B2 AlNi in #221 | optB88-vdW | compression modulus: 161 GPa; vs measured: bulk modulus = 166 GPa
BaFe2Se3 in #62 | HSE06+D3 | cell volume per atom: 24.2 Å3/atom; vs measured: volume = 25.21 Å³/atom (300 K, diffraction)
Hf5Sn3 in #193 | DFT (PBEsol) | cell volume per atom: 21.3 Å3/atom; vs measured: volume = 22.19 Å³/atom (diffraction)
AlB2-type B2Sc | vdW-DF-cx | formation energy per atom: -0.92 eV per atom; vs measured: formation enthalpy = -307 kJ/mol (AlB2 type, solution calorimetry)
skutterudite RhSb3 | hybrid DFT (HSE06) | cell volume per atom: 24.8 Å3/atom; vs measured: volume = 24.59 Å³/atom (diffraction)
Ba2BiFeS5 in #62 | RPBE | calculated min. direct gap: 0.91 eV; vs measured: band gap = 1.28 eV (orthorhombic Pnma, powder, UV-vis-NIR absorption)
rock-salt AgCl in Fm-3m | PBE+D3 | formation energy per atom: -0.48 eV per atom; vs measured: formation enthalpy = -127.1 kJ/mol, or -0.6587 eV/atom (298 K)
MgS in #216 | r²SCAN0 | lattice parameter a: 5.648 angstrom; vs measured: a = 5.62 Å (zincblende)
BaO8SeV2 in #62 | revTPSS | lattice parameter a: 14.153 angstrom | b: 5.384 angstrom | cell length c: 9.041 angstrom; vs measured: a = 13.929, b = 5.379, c = 8.985 Å (296 K, diffraction, on the paper's own axes)
FeO in #225 | vdW-DF3-opt2 | cell volume per atom: 9.6 Å3/atom; vs measured: volume = 10.12 Å³/atom (298 K, diffraction)
γ′-AlNi3 in #221 | vdW-DF3-opt2 | formation energy per atom: -0.44 eV per atom; vs measured: formation enthalpy = -153.1 kJ/mol (cubic, 298 K)
Cs2SnP2Se6 in P21/c | r²SCAN+rVV10 | cell volume per atom: 32.9 Å3/atom; vs measured: volume = 32.97 Å³/atom (293 K, diffraction)